DFT results

Calculations on I substituting for Te (I<sub>Te</sub>) (site 3 of 4) in Zn<sub>6</sub>MgS<sub>3</sub>Te<sub>4</sub> (space group Cm, No. 8) (1 in 12) with r2SCAN+D3(BJ) (remark: doubtful) yield a substitution energy E<sub>sub</sub> of 1.19 eV.
With vdW-DF-C09, we obtain for LaPt2Ag3 (space group P6/mmm) a density of states N(E) averaged over approximately E<sub>F</sub> ± 0.4 eV of 0.342 states/eV per atom.
Calculations on ordered Mg<sub>4</sub>Ta<sub>0.5</sub>Nb<sub>1.5</sub>O<sub>9</sub> (space group P3, No. 143) with MACE-MPA-0 (machine-learned potential) yield an enthalpy of formation of -2.88 eV/atom.
Calculations on a (100)-oriented surface of RuO<sub>2</sub> (space group P4<sub>2</sub>/mnm, No. 136) (6.7 Å film) with r²SCAN yield a WF of 5.78 eV. Experimentally, RuO2 (tetragonal, P42/mnm) has a work function of 5.2 eV.
With r2SCAN+rVV10, we obtain for Ni substituting for Au in AuI (space group Fddd) (1 in 16) a length of lattice vector a of 8.841 Å, a b of 9.473 Å, a unit cell dimension c of 13.00 Å, an average bond length at the dopant site (2 nearest neighbors) of 2.458 Å and a change in cell volume per atom of -1.048 %.
With r²SCAN, we obtain for vanadium substituting for Nb in Zn<sub>3</sub>NbZr<sub>4</sub> (space group P4/mmm, No. 123) (1 in 4) a substitution energy E<sub>sub</sub> of -0.25 eV.
With r²SCAN, we obtain for Ca2AuBi (space group Fm-3m) a calculated smallest valence-to-conduction band gap at the same k-point of 0.230 eV.
Calculations on a neutral Co vacancy defect (Vac<sub>Co</sub>) in Al<sub>3</sub>Ag<sub>4</sub>Co (space group R3m, No. 160) (32-atom cell) with PBEsol yield an average displacement of first-nearest-neighbor atoms away from the defect site of -0.053 Å and a maximum host-atom displacement Δr<sub>max</sub> of 0.065 Å.
With DSH, we obtain for Pt substituting for Ti in cubic SrTiO3 (space group Pm-3m) (1 in 8) a calculated width of the largest electronic gap close to E<sub>F</sub> of 4.247 eV and a calculated HOMO-LUMO gap of 4.247 eV. In the lab, undoped SrTiO3 (perovskite, Pm-3m) shows a band gap of 3.25 eV (indirect).
Calculations on a (010)-oriented surface of Ga<sub>5</sub>Ge (space group Cmmm, No. 65) (6.0 Å film) with HISS (remark: doubtful) yield a density of states N(E) averaged over approximately E<sub>F</sub> ± 0.2 eV of 0.439 states/eV per atom.
With GW (G0W0 from r2SCAN), we obtain for Au substituting for Bi (Au<sub>Bi</sub>) in Bi<sub>2</sub>SrO<sub>6</sub> (space group P-31m, No. 162) (1 in 6) a calculated width of the largest electronic gap close to E<sub>F</sub> of 3.176 eV and a calculated HOMO-LUMO gap of 3.176 eV. As measured, undoped Bi2SrO6 (P-31m) has an optical gap of 2.0 eV (diffuse reflectance).
Calculations on Cu<sub>22</sub>Zn<sub>2</sub>Zr<sub>3</sub>Mg<sub>9</sub> (space group P31m, No. 157) (middle pair) with PBEsol yield a density of states N(E) averaged over approximately E<sub>F</sub> ± 0.4 eV of 0.408 states/eV per atom and an E(pair) − E(isolated defects) of 0.053 eV.
Calculations on AlZnPS (space group R3m, No. 160) with PET-MAD-S 1.6+D3(BJ) (machine-learned potential) yield a stiffness matrix element C44 of 37.32 GPa, a ν<sub>VRH</sub> of 0.274, a longitudinal wave speed c<sub>L</sub> in a polycrystal of 6.420 km s⁻¹, a shear sound speed (polycrystalline) of 3.581 km s⁻¹ and an elastic-constant Debye temperature T<sub>D</sub> of 439.3 K.
Calculations on a (101) film of Rh5Zn (about 10 Å thick ({331} on the underlying cubic axes)) with SOGGA yield a WF of 4.65 eV.
With vdW-DF2, we obtain for Ge substituting for Bi (Ge<sub>Bi</sub>) (next to 1 Sb and 5 Se) in Bi<sub>3</sub>SbSe<sub>3</sub> (space group P2<sub>1</sub>/m, No. 11) (1 in 12) (remark: doubtful: it includes the strain energy of another functional's geometry) a substitution energy E<sub>sub</sub> of 0.67 eV.
With SCAN+rVV10, we obtain for Hg<sub>2</sub>CuBS<sub>4</sub> (space group I-4, No. 82) (remark: doubtful: it includes the strain energy of another functional's geometry) an enthalpy of formation of -0.34 eV/atom.
With HSE06, we obtain for FeSbS (space group P21/c) an average distance between S and its 3 nearest neighbours of 2.218 Å.
Calculations on Al<sub>7</sub>Ag (space group R-3m, No. 166) with EAM (force field) yield a minimum optical phonon frequency ω<sub>min</sub> at the Γ point (imaginary modes negative) of 40.45 1/cm.
With r2SCAN+rVV10, we obtain for the (100) surface of MgPt2Ni (space group I4/mmm) (7.8 Å film) a net spin moment of 0.32 μB per atom.
With SCAN, we obtain for a neutral In vacancy defect (Vac<sub>In</sub>) (site 1 of 2) in Al<sub>2</sub>InSb<sub>3</sub> (space group Pm, No. 6) (24-atom cell, from the pure elements) (remark: doubtful: it includes the strain energy of another functional's geometry) an E<sub>form</sub> of 2.74 eV.
Calculations on SrCu2O2 (space group I41/amd) with MACE-MPA-0 (machine-learned potential) yield a volume per atom of 15.1 Å3/atom.
With PBEsol, we obtain for NbAlO<sub>4</sub> (space group I4<sub>1</sub>md, No. 109) an electron band mass of 1.63 m_e.
With BEEF-vdW, we obtain for double perovskite WMnCa<sub>2</sub>O<sub>6</sub> (remark: not the ground state) a largest local spin magnetic moment μ<sub>spin</sub> of 4.394 Bohr magnetons. When WMnCa2O6 (P21/c) is measured, the ordered moment is 4.91 μB (for Mn, 1.9 K, neutron powder diffraction).
Calculations on N substituting for S (site 2 of 3) in Li3PS4 (space group Pmn21) (1 in 16) with PBEsol yield a calculated width of the largest electronic gap close to E<sub>F</sub> of 2.536 eV and a calculated HOMO-LUMO gap of 0.000 eV.